{"compound": "MoP (molybdenum phosphide)", "space_group": "P-6m2, No. 187", "system": "(11-20) facet, 6.4 Å thick film", "method": "DFT (PBEsol)", "E_surf [J m⁻²]": 2.65}
{"compound": "Ga3P3H2", "space_group": "R3m", "system": "sheet, 1 layer", "method": "PET-OMat-S+D3(BJ) (machine-learned potential)", "cleavage energy [J m⁻²]": 0.35}
{"compound": "GaAl2", "space_group": "C2/m", "method": "revPBE+D3(BJ)", "density of states within about 0.2 eV of the Fermi energy [states/eV per atom]": 0.394}
{"compound": "ordered SrHf0.5Zr0.5O3(0 0 1) surface", "space_group": "P21/c, No. 14", "system": "11.7 Å thick film", "method": "DFT (PBEsol)", "remark": "doubtful: it includes the strain energy of another functional's geometry", "E_surf [J m⁻²]": 1.30}
{"compound": "BiSbTe3", "space_group": "P2/m, No. 10", "system": "isolated sheet, thickness of 2 layers", "method": "optB88-vdW", "harmonic average of the effective mass of holes over crystal directions [m_e]": 0.203}
{"compound": "ordered HgTe0.5Se0.5", "space_group": "P-4m2, No. 115", "method": "Stillinger-Weber (force field)", "Debye temperature derived from elastic moduli [K]": 149.6}
{"compound": "Bi2Te3 (bismuth telluride)", "space_group": "R-3m, No. 166", "expt.": "smallest direct gap 0.18 eV", "method": "DFT-LDA", "computed smallest direct gap [eV]": 0.154}
{"compound": "WGeSi", "system": "(100) film, about 8 Å thick, with V for the outermost Ge", "method": "DFT (PBE)", "vacuum work function [eV]": 4.46}
{"compound": "HfSSe", "space_group": "P2/m, No. 10", "system": "isolated sheet, thickness of 3 layers", "method": "DFT-LDA", "electron effective mass m* [m_e]": 0.33}
{"compound": "AuCu3-type YSn3(1 1 1) surface", "space_group": "Pm-3m, No. 221", "system": "13.4 Å thick film", "method": "DFT-LDA", "E_surf [J m⁻²]": 0.59}
{"compound": "MgIn2TiN4 (magnesium indium titanium nitride)", "space_group": "P-6m2, No. 187", "system": "(11-20) facet, 3.5 Å thick film", "method": "DFT (PBE)", "E_vac − E_CBM [eV]": 3.51}
{"compound": "hcp Rh(10-11) surface", "space_group": "P63/mmc, No. 194", "system": "12.3 Å thick film", "method": "SCAN", "remark": "doubtful: it includes the strain energy of another functional's geometry", "E_surf [J m⁻²]": 2.27}
{"compound": "ordered In0.5Al0.5Sb", "space_group": "R3m, No. 160", "system": "neutral antimony vacancy (V_Sb) (next to 3 Al and 1 In), 28-atom host supercell, chemical potentials taken from the elemental phases", "method": "DFT (r2SCAN)", "ΔEf [eV]": 3.60}
{"compound": "CoNiCuAl3", "space_group": "Amm2", "system": "(010) surface, 8.2 Å film", "method": "vdW-DF-cx", "remark": "doubtful: it includes the strain energy of another functional's geometry", "E_surf [J m⁻²]": 1.89}
{"compound": "ordered Sn0.25Ge0.25Si0.5O2", "space_group": "Imm2, No. 44", "system": "neutral silicon vacancy (V_Si) (site 1 of 2), cell size N_atoms = 36", "method": "PBE+D3", "remark": "doubtful: the moment doesn't fit the electron count, so bands are partly filled on this k-mesh", "total spin magnetic moment of the cell [μ_B]": 3.778, "largest local spin magnetic moment μ_spin [μ_B]": 0.447}
{"compound": "Cu3Au-type MnNi3", "expt.": "ordered moment 3.5 μB (for Mn, neutron diffraction)", "method": "DFT (PBE)", "spin polarization near the Fermi level [%]": 0.69, "largest local spin magnetic moment μ_spin [μ_B]": 3.241}
{"compound": "ordered Zr0.5Ti0.5Si0.75Ge0.25", "space_group": "P1, No. 1", "method": "DFT (PBEsol)", "density of states within about 0.4 eV of the Fermi energy [states/eV per atom]": 0.406}
{"compound": "chalcopyrite AgGaS2(1 1 0) surface", "system": "4.1 Å thick film", "method": "HSE06@PBE", "E_vac − E_CBM [eV]": 3.63}
{"compound": "V2CB", "space_group": "P4/mmm", "system": "(110) surface, 6.3 Å film", "method": "DFT-LDA", "density of states within about 0.2 eV of the Fermi energy [states/eV per atom]": 0.283}
{"compound": "TaRuN (tantalum ruthenium nitride)", "space_group": "P4/nmm, No. 129", "system": "(1 0 0) facet, 6.0 Å thick film", "method": "PET-MAD-S 1.6 (machine-learned potential)", "E_surf [J m⁻²]": 2.99}
{"compound": "Ta2O5", "space_group": "Pmmn", "expt.": "Ta2O5 (phase not stated): formation enthalpy -2090.9 kJ/mol, or -3.0958 eV/atom (298 K)", "method": "DFT-LDA", "remark": "doubtful: it includes the strain energy of another functional's geometry", "heat of formation [eV/atom]": -3.23}
{"compound": "ordered RuGe0.5Si0.5(1 0 0) surface", "space_group": "P21, No. 4", "system": "14.4 Å thick film", "method": "DFT (PBE)", "vacuum work function [eV]": 4.56}
{"compound": "alpha-GeTe(11-20) surface", "space_group": "R3m, No. 160", "system": "4.2 Å thick film", "expt.": "GeTe (R3m): electron affinity 4.2 eV (2e+20 carriers per cm³, from Al-Al2O3-GeTe junction, tunnelling)", "method": "DFT (PBE)", "E_vac − E_CBM [eV]": 4.06}
{"compound": "ordered Cs0.5K0.5RbZrF6", "space_group": "P3m1, No. 156", "method": "DFT (PBEsol)", "remark": "doubtful", "harmonic average of the effective mass of holes over crystal directions [m_e]": 7.189}